Calculated properties

HSE06@PBE run on ZrSSe (P3m1, trigonal), sheet, 5 ML (remark: doubtful: the k-mesh, or the interpolation on it, may be too coarse) finished: E_vac − E_VBM = 6.0 eV
PBE+D3(BJ) run on BiInSb2Te6 (Cm, monoclinic), sheet, 2 ML (remark: doubtful) finished: E_vac − E_VBM = 5.0 eV
HSE03 run on MgZnO2 (Cm), (010) surface, 8.1 Å film finished: E_vac − E_VBM = 6.6 eV
PBE run on Cs6O2ICl (P-6m2), (11-20) surface, 16.2 Å film finished: E_vac − E_VBM = 2.4 eV
HSE06@PBE run on 1T-HfS2 (P-3m1), sheet, 4 layers finished: E_vac − E_VBM = 6.9 eV
HSE06 run on 3R-molybdenum disulphide, sheet, 3 ML (remark: doubtful) finished: E_vac − E_VBM = 5.6 eV [lab value: MoS2 (2H monolayer, P63/mmc): ionisation energy 6.02 eV (monolayer, UPS)]
PBE run on InGaS3 (10-10) surface (R32, rhombohedral), d_slab = 5.6 Å finished: E_vac − E_VBM = 6.4 eV
PBEsol run on ScAlN2 (11-20) surface (P3m1, trigonal), d_slab = 6.7 Å finished: E_vac − E_VBM = 4.4 eV
PBE run on InGaSb2 (11-20) surface (P3m1, trigonal), d_slab = 6.8 Å finished: E_vac − E_VBM = 4.9 eV
PBE run on Sn2Ge2SeTe3 (Cm), (010) surface, 4.3 Å film finished: E_vac − E_VBM = 4.6 eV
PBE run on SnS2 (tin disulfide) (Fd-3m, cubic), (001) slab, d_slab = 5.3 Å finished: E_vac − E_VBM = 5.9 eV [lab value: SnS2 (2H polytype, hexagonal layered, P-3m1): ionisation energy 6.44 eV (single crystal, (001) face, 300 K, XPS valence band and secondary electron cut-off)]
PBE run on GaAl2P3 (010) surface (Imm2, orthorhombic), d_slab = 5.8 Å finished: E_vac − E_VBM = 5.6 eV